Computed values

EAM (force field) run on NiCuAl in P3m1, #156, (101̄0) biaxial strain, ε = +3.6% finished: volume per atom = 13.6 Å³/atom
DFT-PBE run on MgBe2P2 in P-3m1 (remark: without LO-TO splitting) finished: top zone-centre optical mode = 516 cm⁻¹
DFT-PBE run on Al₂AsSb in R3m, #160 finished: me* = 0.10 m0
rigid-ion Morse (force field) run on Sn₃SiO₈ in Immm, #71, (001) biaxial strain, ε = +1.5% finished: E(ε) − E(0) = 6.791 meV/atom, direction-averaged in-plane stress σip (positive for tension) = 6.371 GPa
SevenNet-0 (machine-learned potential) run on rock-salt CaO in Fm-3m finished: E_f = -2.99 eV/atom [observed: formation enthalpy -634.9 kJ/mol (cubic, 298 K)]
SCAN run on ZrS₂, nanosheet, uniaxial strain of +0.75% parallel to the shortest primitive vector finished: IP = 6.82 eV
HSE06@PBE run on half-Heusler LiMgP, +1% uniaxial strain parallel to [110] finished: computed electronic band gap = 2.17 eV [observed: unstrained LiMgP (F-43m): optical gap 2.43 eV (taken as a direct gap, at an unstated temperature)]
DFT-PBE run on 14H-SiC, (101̄0) biaxial strain, ε = +1.5% finished: volume per atom = 10.8 Å³/atom [observed: unstrained SiC (P3m1): volume 10.35 Å³/atom (diffraction)]